Calculated properties

rhombohedral CdPb3S2Se2 (No. 160), (11-20) biaxial strain, ε = -0.75% by DFT-r2SCAN -> direction-averaged hole mass m_h (harmonic mean) 0.301 mₑ, ΔE vs. the undeformed cell 0.863 meV/atom, average in-plane stress (tensile positive) -0.649 GPa
monoclinic bismuth tetroxide (No. 15) by optB88-vdW -> direction-averaged hole mass m_h (harmonic mean) 2.017 mₑ
YNiSb (F-43m), +0.8% biaxial strain in the (001) plane by DFT-PBEsol (remark: doubtful: the gap is so narrow that the bands may be inverted) -> direction-averaged hole mass m_h (harmonic mean) 0.261 mₑ
ilmenite nickel titanium oxide by DFT-PBEsol -> direction-averaged hole mass m_h (harmonic mean) 1.602 mₑ, largest atomic spin magnetic moment 1.485 μ_B; vs measured: ordered moment 2.25 μB (for Ni)
monoclinic C2H4N2NiSe4 (No. 14), at the lattice parameters of C2H4N2NiS4 by r2SCAN+rVV10 (remark: doubtful) -> direction-averaged hole mass m_h (harmonic mean) 3.212 mₑ
rhombohedral La2Te2S (No. 166), (0001) biaxial strain, ε = -1.5% by rev-vdW-DF2 -> direction-averaged hole mass m_h (harmonic mean) 0.566 mₑ, ΔE vs. the undeformed cell 3.074 meV/atom, average in-plane stress (tensile positive) -0.935 GPa
orthorhombic strontium monoaluminate (No. 40) by DFT-r2SCAN (remark: doubtful) -> direction-averaged hole mass m_h (harmonic mean) 1.929 mₑ
monoclinic Ga5InTe3Se3 (No. 8), (001)-plane biaxial strain: +1%, cell clamped out of plane by r2SCAN+D3(BJ) -> direction-averaged hole mass m_h (harmonic mean) 0.433 mₑ, ΔE vs. the undeformed cell 1.135 meV/atom, average in-plane stress (tensile positive) 0.721 GPa
trigonal AlHgCsF6 (No. 149) by DFT-PBEsol (remark: doubtful: two programs disagree under PBEsol) -> direction-averaged hole mass m_h (harmonic mean) 6.429 mₑ
tetragonal CaB2S4 (No. 87) by MS2 -> direction-averaged hole mass m_h (harmonic mean) 1.078 mₑ
triclinic C18H8B2N4O4 (No. 2) by HSE06+D3(BJ) (remark: doubtful) -> direction-averaged hole mass m_h (harmonic mean) 1.294 mₑ
orthorhombic CdMg3KP3 (No. 25) by DFT-HSE06 (remark: doubtful) -> direction-averaged hole mass m_h (harmonic mean) 0.592 mₑ